Calculated properties

PBEsol predicts that an YNbO4(001) slab (P21, No. 4) (15.8 Å thick layer) (remark: doubtful) has a CBM depth below vacuum of 1.15 eV.
LDA gives a sheet of Bi2SSeTe (R3m, No. 160) (number of layers: 2) (remark: doubtful) a CBM depth below vacuum of 4.78 eV.
HSE06@PBE gives a sheet of GeSb2Te4 (remark: doubtful) a CBM depth below vacuum of 3.91 eV.
HSE06@PBE gives a Pb2Be2MgS5(100) slab (C2/m, No. 12) (6.4 Å thick layer) a CBM depth below vacuum of 4.51 eV.
PBE+D3(BJ) gives a sheet of Hf3SeS5 (P31m) (2 layers) a CBM depth below vacuum of 5.15 eV.
PBEsol gives a sheet of WS2 (P63/mmc) (1 layer) a CBM depth below vacuum of 3.77 eV. In experiments on WS2 (R3m), the electron affinity is 3.62 eV (film, 1 layer, inverse photoemission with UPS).
PBE gives a neutral S-on-W antisite (next to 5 S and 1 Se) in a sheet of W2MoS5Se (27-atom cell) (remark: doubtful) a CBM depth below vacuum of 4.86 eV.
PBE gives an ordered Hf0.5Zr0.5O2(100) slab (Cmmm, No. 65) (10.2 Å thick layer) a CBM depth below vacuum of 4.55 eV.
PBEsol predicts that a zinc blende AlP(110) slab (F-43m, No. 216) (3.9 Å thick layer) has a CBM depth below vacuum of 3.83 eV.
PBEsol+D3 predicts that a sheet of ordered Cd0.5Hg0.5Br2 (C2/m, No. 12) (number of layers: 2) has a CBM depth below vacuum of 4.91 eV.
HSE03 gives a Sc2CS(11-20) slab (P3m1, No. 156) (5.7 Å thick layer) a CBM depth below vacuum of 2.20 eV.
HSE06@PBE gives a phenacite-type Ge3N4(0001) slab (4.6 Å thick layer) a CBM depth below vacuum of 5.47 eV.